{"formula": "Zr2Co", "sg": "I4/mcm, no. 140", "experiment": "volume = 18.62 Å³/atom (diffraction)", "xc": "PET-OMat-S (machine-learned potential)", "cell volume per atom [Å³/atom]": 18.5}
{"formula": "FeCo2Ga", "sg": "Fm-3m, no. 225", "xc": "rSCAN", "electronic density of states near the Fermi level (within about 0.2 eV) [states/eV per atom]": 0.395, "Fermi velocity averaged over the Fermi surface [10⁵ m/s]": 4.918, "spin polarization near the Fermi level [%]": -6.39, "largest local spin magnetic moment μ_spin [μ_B]": 2.922}
{"formula": "ordered Ba0.5Ca0.5N6", "sg": "Pm, no. 6", "xc": "hybrid DFT (HSE06)", "mass per unit volume [g/cm3]": 2.746, "nearest-neighbor distance averaged over all atoms [Å]": 1.370, "unit cell dimension a [Å]": 5.477, "b-axis lattice constant [Å]": 4.075, "c-axis length [Å]": 9.503, "interaxial angle β in the conventional cell [°]": 99.93}
{"formula": "MgYScAl", "sg": "F-43m, no. 216", "xc": "WC", "electronic density of states near the Fermi level (within about 0.2 eV) [states/eV per atom]": 0.661, "Fermi velocity averaged over the Fermi surface [10⁵ m/s]": 3.114}
{"formula": "Ca6Se4S", "sg": "C2, no. 5", "xc": "DFT (r2SCAN)", "cell volume per atom [Å³/atom]": 27.4}
{"formula": "La3Au3SbP2H3", "sg": "R3, no. 146", "xc": "DFT (r2SCAN)", "cell volume per atom [Å³/atom]": 18.9}
{"formula": "ZnSiP2", "sg": "P-4m2", "experiment": "ZnSiP2 (I-42d): electron mobility = 100 cm²/(V s) (n-type, 1e17-1e18 cm-3), hole mobility = 25 cm²/(V s) (295 K); ZnSiP2 (chalcopyrite, I-42d): electron mobility = 100 cm²/(V s)", "xc": "PBEsol on HSE06 bands + SOC", "remark": "doubtful", "μn (directional avg., T = 300 K) [cm²/Vs]": 235.1, "μe in the basal plane at room temperature [cm²/Vs]": 333.9, "electron mobility along the c axis at room temperature [cm²/Vs]": 37.42, "hole mobility μh at room temperature (averaged over directions) [cm²/Vs]": 273.4, "μh,ab (300 K) [cm²/Vs]": 267.1, "mobility of holes in the c direction at room temperature [cm²/Vs]": 286.0}
{"formula": "ordered Cd0.2Zn0.8S", "sg": "R3m, no. 160", "xc": "PET-OMAD-S (machine-learned potential)", "bulk modulus [GPa]": 71}
{"formula": "RhPt5", "sg": "C2/m, no. 12", "case": "+2.4% [100] uniaxial strain", "xc": "HSEsol", "cell volume per atom [Å³/atom]": 14.6}
{"formula": "ordered Ga0.4Al0.6As0.6Sb0.4", "sg": "Imm2, no. 44", "case": "+1.5% (001) biaxial strain", "xc": "MACE-MPA-0+D3(BJ) (machine-learned potential)", "remark": "without LO-TO splitting", "maximum zone-center phonon frequency (no LO-TO splitting) [cm⁻¹]": 338}
{"formula": "AgZnInS3", "sg": "Cm, no. 8", "xc": "SCAN+rVV10", "cell volume per atom [Å³/atom]": 22.3}
{"formula": "Sr2ZnBi2", "sg": "Cmc2_1, no. 36", "xc": "DFT (r2SCAN)", "heat of formation [eV per atom]": -0.84}
{"formula": "Cu4Zn2Al", "sg": "I4/mmm", "xc": "DFT (r2SCAN)", "mass per unit volume [g/cm3]": 7.193, "nearest-neighbor distance averaged over all atoms [Å]": 2.553, "unit cell dimension a [Å]": 5.157, "c-axis length [Å]": 7.150, "⟨d⟩ from the Cu site to its 6 NNs [Å]": 2.553}
{"formula": "At2I", "sg": "C2", "xc": "rVV10", "heat of formation [eV per atom]": -0.38}
{"formula": "AgCuSn", "sg": "I4mm, no. 107", "xc": "DFT (r2SCAN)", "bulk modulus [GPa]": 89}
{"formula": "Y3AlN", "sg": "Pm-3m, no. 221", "case": "-1.6% (111) biaxial strain", "xc": "DFT (r2SCAN)", "cell volume per atom [Å³/atom]": 21.2}
{"formula": "Ta2Se3", "sg": "P2_1/m, no. 11", "xc": "hybrid DFT (HSE06)", "cell volume per atom [Å³/atom]": 20.0}
{"formula": "ordered Mg0.4Zn0.6S0.8Se0.2", "sg": "I-4m2, no. 119", "xc": "hybrid DFT (HSE06)", "bulk modulus [GPa]": 66}
{"formula": "ScPt5P", "sg": "P4/mmm", "xc": "DFT-PBEsol", "remark": "without LO-TO splitting", "maximum zone-center phonon frequency (no LO-TO splitting) [cm⁻¹]": 354}
{"formula": "EuMgZnAl", "sg": "F-43m, no. 216", "case": "under an applied pressure of 1.5 GPa", "xc": "DFT-PBEsol", "remark": "without LO-TO splitting", "maximum zone-center phonon frequency (no LO-TO splitting) [cm⁻¹]": 253}
{"formula": "Ca2AuO2I", "sg": "R-3m, no. 166", "xc": "HSE06+BSE", "binding energy E_bind of the lowest momentum-direct exciton [eV]": 0.745, "lowest dipole-allowed exciton energy [eV]": 2.933, "n(589 nm) with excitonic effects": 2.357}
{"formula": "Si2Ge3C", "sg": "Imm2, no. 44", "case": "strained +2.25% in shear between [010] and [100]", "xc": "DFT (LDA)", "calculated band gap [eV]": 0.00}
{"formula": "Ca2CdTeO6", "sg": "R3", "xc": "r²SCAN+D3(BJ)-ATM", "remark": "without LO-TO splitting", "maximum zone-center phonon frequency (no LO-TO splitting) [cm⁻¹]": 715}
{"formula": "SrGaAlSe4", "sg": "P4/nbm", "xc": "DFT-PBEsol", "effective mass of electrons [m_0]": 0.30}
{"formula": "Rb2Ag2SeTe", "sg": "P-6m2", "xc": "hybrid DFT (HSE06)", "calculated direct gap Eg,dir [eV]": 0.748, "mh* (harmonic average over directions) [m_0]": 0.226}
{"formula": "TiAlGe", "sg": "P-62m, no. 189", "xc": "hybrid DFT (HSE06)", "magnetization M [Bohr magnetons per atom]": 0.20}
{"formula": "Cu2Co2PtNi", "sg": "P4/mmm, no. 123", "case": "-0.5% (001) biaxial strain", "xc": "DFT-PBEsol", "minimum optical phonon frequency ω_min at the Γ point (imaginary modes negative) [cm⁻¹]": 88.16}
{"formula": "ordered Cs0.25Rb0.75HPo", "sg": "Imm2, no. 44", "xc": "DFT-PBEsol", "unit cell dimension a [Å]": 6.038, "b-axis lattice constant [Å]": 12.79, "c-axis length [Å]": 10.37, "mass per unit volume [g/cm3]": 5.099, "nearest-neighbor distance averaged over all atoms [Å]": 2.374}
{"formula": "MgLi2SiTe4", "sg": "I-42m, no. 121", "case": "+2% [100] uniaxial strain", "xc": "DFT-PBEsol", "static dielectric constant κ": 8.7}
{"formula": "KAuTe2", "sg": "P4/mbm, no. 127", "xc": "PET-OMat-S (machine-learned potential)", "modulus of rigidity (Hill average) [GPa]": 7.96, "VRH Young's modulus [GPa]": 20.05, "elastic tensor component C11 [GPa]": 16.15, "elastic tensor component C12 [GPa]": 7.31, "elastic tensor component C13 [GPa]": 8.42, "elastic tensor component C33 [GPa]": 65.69}
{"formula": "Ba6ZrSe5S3", "sg": "Fmm2", "xc": "hybrid DFT (HSE06)", "remark": "doubtful: it includes the strain energy of another functional's geometry", "heat of formation [eV per atom]": -2.15}
{"formula": "Ba2Ta2O7", "sg": "Imma, no. 74", "xc": "DFT-PBEsol", "cell volume per atom [Å³/atom]": 14.6}